DFT results

3R-WS2 (space group R3m), sheet, 2 layers by DFT-r2SCAN (remark: doubtful) => IP 5.45 eV; vs experiment: WS2 (R3m): ionisation energy = 5.74 eV (film, 1 layer)
FeOCl (space group Pmmn), freestanding sheet, 2 layers by DFT-r2SCAN (remark: not the ground state) => IP 6.95 eV
beta-Si3N4(0001) surface (space group P63/m), 5.8 Å film by HSE06@PBE => IP 7.07 eV
GeSi2C2Sn (space group P3m1), (11-20) surface, 3.5 Å film by DFT-PBE => IP 4.64 eV
gallium selenide (GaSe), freestanding sheet by PBE+D4 => IP 5.82 eV
lithium silver aluminum nitride (Li2AgAlN2) (space group Pmn21), (100)-oriented surface, 9.7 Å film by HSE06@PBE (remark: doubtful: the cells may differ in a second way, such as a distortion that only some of them made, so their differences needn't come from the stated change) => IP 3.65 eV
cadmium chloride (CdCl2) (space group R-3m), freestanding sheet, 4 layers by DFT (LDA) => IP 8.00 eV
cadmium selenide (CdSe), (10-10) surface slab, about 15 Å thick by DFT-PBE => IP 5.65 eV
stishovite (SiO2) (space group P42/mnm), (110)-oriented surface, 8.9 Å film by WC => IP 7.72 eV; vs experiment: SiO2 (amorphous): ionisation energy = 9.4 eV
ordered Sb2Se1.5Te1.5 (space group C2/m), freestanding sheet, 1 layer by DFT (LDA) => IP 5.07 eV
Te5Se(100) surface (space group C2), 11.8 Å film by DFT-HSE06 => IP 5.43 eV
SnGeSi4(010) surface (space group Imm2), 12.0 Å film, hydrogen-capped by DFT-r2SCAN => IP 4.24 eV
orthorhombic CsPbBr3(010) surface (space group Pnma), 4.7 Å film by HSE06@PBE => IP 7.00 eV; vs experiment: CsPbBr3 (Pnma): ionisation energy = 5.91 eV (film, UPS)
LaBiO2I2 (space group P4mm), sheet, 1 layer by r2SCAN+rVV10 (remark: doubtful) => IP 6.75 eV
fluorite CdF2 (space group Fm-3m), (111) surface, 6.2 Å film by revTPSS => IP 8.20 eV; vs experiment: CdF2 (Fm-3m): ionisation energy = 11.7 eV (photoemission threshold, UPS)
strontium titanium tin oxide (Sr2TiSnO6) (space group I4/m), (100)-oriented surface, 8.5 Å film by DFT-PBE => IP 6.09 eV
GeSe2(110) surface (space group Pa-3), 4.8 Å film by DFT-PBEsol => IP 5.00 eV
ordered Sc0.6Al0.4N(010) surface (space group Immm), 6.6 Å film by DFT-PBE => IP 3.96 eV
gallium indium oxide (GaInO3) (space group R-3), (0001)-oriented surface, 14.1 Å film by DFT (LDA) => IP 6.55 eV
wulfenite (PbMoO4) (space group I41/a), (001) surface, 12.3 Å film by RPBE => IP 6.98 eV
SnGeSb2Te5(010) surface (space group Cm), 6.2 Å film by DFT-PBE => IP 4.51 eV
Sb2SSeTe (space group Pm), freestanding sheet, 1 layer by PBE+D3(BJ) (remark: doubtful) => IP 5.13 eV
BC8 Ge(110) surface, 7.4 Å film, hydrogen-capped by DFT-PBEsol => IP 4.45 eV
defect stannite ZnIn2Se4(101) surface (space group I-42m), 15.7 Å film by PBE+D3(BJ) => IP 5.75 eV